Computed values

r²SCAN+rVV10 gives Bi(N<sub>3</sub>)<sub>3</sub> (P-1) a gap slope with pressure of -128 meV/GPa, a calculated gap slope with log volume of 3.12 eV, a calculated least direct gap slope with log volume of 2.73 eV and a hydrostatic bulk modulus of 24.5 GPa.

r2SCAN predicts that Zr<sub>3</sub>Ni<sub>4</sub>Sb<sub>2</sub>As<sub>2</sub> (I-42m) has a gap slope with pressure of -1.0 meV/GPa, a calculated gap slope with log volume of 0.13 eV, a calculated least direct gap slope with log volume of -0.37 eV and a hydrostatic bulk modulus of 122 GPa.

r2SCAN gives Cu<sub>2</sub>V<sub>2</sub>O<sub>7</sub> (C2/c) a gap slope with pressure of -64.6 meV/GPa, a calculated gap slope with log volume of 1.12 eV, a calculated least direct gap slope with log volume of -0.07 eV, a log moment slope with log volume of -0.15 and a hydrostatic bulk modulus of 17.4 GPa. In the lab, it shows a bulk modulus of 53.9 GPa (single crystal, single-crystal X-ray diffraction in helium).

r2SCAN predicts that Na<sub>3</sub>H<sub>5</sub>Se<sub>4</sub>O<sub>16</sub> (P-1) has a gap slope with pressure of 32.9 meV/GPa, a calculated gap slope with log volume of -0.77 eV, a calculated least direct gap slope with log volume of -0.86 eV and a hydrostatic bulk modulus of 23.5 GPa.

r2SCAN predicts that Y<sub>2</sub>BiF<sub>11</sub> (Ibam) has a gap slope with pressure of 33.5 meV/GPa, a calculated gap slope with log volume of -2.70 eV, a calculated least direct gap slope with log volume of -2.67 eV and a hydrostatic bulk modulus of 80.5 GPa.

r²SCAN+rVV10 predicts that C<sub>3</sub>H<sub>14</sub>FGe<sub>2</sub>InN<sub>2</sub>O<sub>7</sub> (P-1) has a gap slope with pressure of 80.5 meV/GPa, a calculated gap slope with log volume of -2.02 eV, a calculated least direct gap slope with log volume of -1.91 eV and a hydrostatic bulk modulus of 25.1 GPa.

r²SCAN+U gives CaFeSn<sub>2</sub>O<sub>6</sub> (P4<sub>2</sub>/nmc) a gap slope with pressure of 32.3 meV/GPa, a calculated gap slope with log volume of -5.96 eV, a calculated least direct gap slope with log volume of -5.97 eV, a log moment slope with log volume of 0.00 and a hydrostatic bulk modulus of 184 GPa.

r²SCAN+U predicts that columbite FeNb<sub>2</sub>O<sub>6</sub> has a gap slope with pressure of -31.9 meV/GPa, a calculated gap slope with log volume of 5.01 eV, a calculated least direct gap slope with log volume of 4.92 eV, a log moment slope with log volume of 0.00 and a hydrostatic bulk modulus of 157 GPa.

r²SCAN+rVV10 predicts that C5H6BiCl4N (Cc) has a gap slope with pressure of -70.1 meV/GPa, a calculated gap slope with log volume of 0.94 eV, a calculated least direct gap slope with log volume of 0.92 eV and a hydrostatic bulk modulus of 13.4 GPa.

r²SCAN+U predicts that Sr4FeSbO8 (Cmmm) has a gap slope with pressure of 6.4 meV/GPa, a calculated gap slope with log volume of -0.80 eV, a calculated least direct gap slope with log volume of -0.96 eV, a log moment slope with log volume of 0.02 and a hydrostatic bulk modulus of 125 GPa.

r2SCAN predicts that Cs2Cu3HfF12 (R-3m) has a gap slope with pressure of -6.7 meV/GPa, a calculated gap slope with log volume of 0.26 eV, a calculated least direct gap slope with log volume of 0.26 eV, a log moment slope with log volume of -0.03 and a hydrostatic bulk modulus of 38.7 GPa.

r2SCAN predicts that ScIrZn<sub>4</sub> (F-43m) has a gap slope with pressure of 4.5 meV/GPa, a calculated gap slope with log volume of -0.67 eV, a calculated least direct gap slope with log volume of -0.67 eV and a hydrostatic bulk modulus of 148 GPa.